Simulation summary

MACE-MPA-0 (machine-learned potential) gives tetragonal Zr$_{2}$GeSiO$_{8}$ (I-4, tetragonal) a cell volume per atom of 11 Å3/atom.
DFT-PBEsol predicts that hexagonal BaVSe$_{3}$ (barium vanadium selenide) (P6$_{3}$/mmc, hexagonal) (spin polarisation off) has a cell volume per atom of 24 Å3/atom. Experimentally, BaVSe3 (P63/mmc) has a volume of 24.87 Å³/atom (diffraction).
DFT-PBEsol gives orthorhombic HfZrNb$_{2}$O$_{8}$ (hafnium zirconium niobium oxide) (Pmm2, orthorhombic) (remark: doubtful: the average over energy may be far from the value at the Fermi level itself, and can even change the other way) an electronic DOS in a window of about ±0.4 eV centered on the Fermi energy of 0.512 states/eV per atom.
DFT-PBE predicts that NiZnNI (R3m) has a magnetic moment of 0.4 Bohr magnetons per atom.
DFT-PBE predicts that AgIn (P4/mmm) (+3.6% biaxial strain in the (001) plane) has a lowest optical phonon frequency at Γ (imaginary shown as negative) of 78.54 cm^-1.
DFT (LDA) predicts that zinc-blende TaC has an enthalpy of formation of 0.0 eV/atom. As measured, TaC (cubic, Fm-3m) has a formation enthalpy of -142.7 kJ/mol (298 K).
rev-vdW-DF2 gives Sn2SeTe (Amm2) a longest center-to-vertex distance in the Te coordination polyhedron of 3.125 Å.
PW91 predicts that trigonal CoAuCu intermetallic (P3m1, trigonal) has a computed band gap of 0.0 eV.
DFT-r2SCAN predicts that tetragonal Li$_{2}$NbSe$_{2}$ (lithium niobium selenide) (P-4m2, tetragonal) ((001) biaxial strain, ε = +1.6%) has an electronic DOS in a window of about ±0.2 eV centered on the Fermi energy of 0.728 states/eV per atom, a strain energy E$_{s}$ of 1.850 meV/atom and an average in-plane stress (σ$_{xx}$ + σ$_{yy}$)/2 (tensile > 0) of 1.011 GPa.
SevenNet-0+D3(BJ) (machine-learned potential) predicts that monoclinic GaAl$_{2}$PAs$_{2}$ (Cm, monoclinic) ((001) biaxial strain, ε = -2.25%) has a cell volume per atom of 21 Å3/atom.
PET-MAD-S 1.6 (machine-learned potential) gives monoclinic In$_{2}$GaAl$_{2}$P$_{5}$ (indium gallium aluminum phosphide) (Cm, monoclinic) (remark: without LO-TO splitting) a highest optical phonon frequency at Γ of 431 cm^-1.
r²SCAN+D3(BJ) predicts that trigonal ordered SnS$_{1.5}$Se$_{0.5}$ (P3m1, trigonal) ((0001) biaxial strain, ε = -3.6%) has an effective mass of electrons of 0.36 m₀.
DFT-PBE predicts that orthorhombic CrTaO$_{4}$ (chromium tantalum oxide) (Cmmm, orthorhombic) ((001) biaxial strain, ε = -2%) has a longest center-to-vertex distance in the Ta coordination polyhedron of 2.011 Å and an ε$_{zz}$ (z normal to the (001) plane) of 1.280 %.
DFT-PBE predicts that hexagonal KW$_{3}$O$_{9}$ (potassium tungsten oxide) (P6mm, hexagonal) ([0001] axis strained uniaxially by +2.4%) has an electronic DOS in a window of about ±0.4 eV centered on the Fermi energy of 0.130 states/eV per atom, a strain energy E$_{s}$ of 12.15 meV/atom and an axial stress under uniaxial loading (tensile positive) of 11.24 GPa.
PET-OMAD-S (machine-learned potential) predicts that monoclinic InGa$_{3}$Al$_{2}$N$_{6}$ (indium gallium aluminum nitride) (Cm, monoclinic) has a cell volume per atom of 12 Å3/atom.
DFT-PBE predicts that hexagonal GaP (gallium phosphide) (P6$_{3}$mc, hexagonal) (lattice parameters set to InP values) (remark: without LO-TO splitting) has a highest optical phonon frequency at Γ of 264 cm^-1. Measurements on unstrained GaP (zincblende, F-43m) find a highest zone-centre phonon of 365 cm⁻¹ (quoted experimental phonon frequency).